r2SCAN+rVV10 run on K3InP2 [Ibam, orthorhombic] finished: ΔEf = -0.5 eV per atom
r2SCAN+rVV10 run on MgGeN2 [I-42d, tetragonal], temperature: 300 finished: lattice contribution to the c-axis thermal conductivity at room temperature from Boltzmann transport theory at the r2SCAN level = 72.44 W m⁻¹ K⁻¹
r2SCAN run on γ-Nb4N3 [I4/mmm] finished: ρ(300 K) for 8 nm × 8 nm wire from r2SCAN = 45.6 μΩ cm
r2SCAN run on KTe2O6 [C2/m, monoclinic] finished: volume per atom = 14 Å3/atom [expt.: volume = 14.34 Å³/atom (diffraction)]
r2SCAN run on AlSbO4 (010) [Cmmm, orthorhombic] finished: valence band maximum below the vacuum level = 8.1 eV
r2SCAN run on CuZnS2 [I-42d, tetragonal] finished: mass density = 4.36 g/cc, signed distance to the hull of all other phases (positive above) = 66 meV atom⁻¹, cohesive energy per atom = 3.39 eV per atom, DOS at the Fermi level = 0.74 per eV per atom
HSE06 run on W5MoTe12 [P-62m, hexagonal] finished: magnetic moment per atom = 0.0 μB per atom
r2SCAN+D4 run on PaAsTe [P4/nmm] finished: volume per atom = 26 Å3/atom
Boltzmann equation in r2SCAN run on RuBeSi [I4mm, tetragonal], temperature: 300 (remark: without scattering by electrons) finished: avg. lattice thermal conductivity (LTC) at room temperature with the r2SCAN meta-GGA = 26.3 W m⁻¹ K⁻¹, r2SCAN BTE phonon thermal conductivity κph in the direction of poorest heat conduction at room temperature = 24.42 W m⁻¹ K⁻¹, ratio of κL in the most conductive direction to that in the least conductive at room temperature (Boltzmann transport, r²SCAN) = 1.12
HSE06 run on B3N3H2 [Pmmn, orthorhombic] finished: computed band-gap energy = 5.5 eV
HSE06 run on BiSc3Se6 [R-3, rhombohedral] finished: computed direct band gap = 2.27 eV, mass density = 5.03 g/cc
r2SCAN run on Ta13Nb2 [P4_2/mnm, tetragonal] finished: ΔEf = 0.0 eV per atom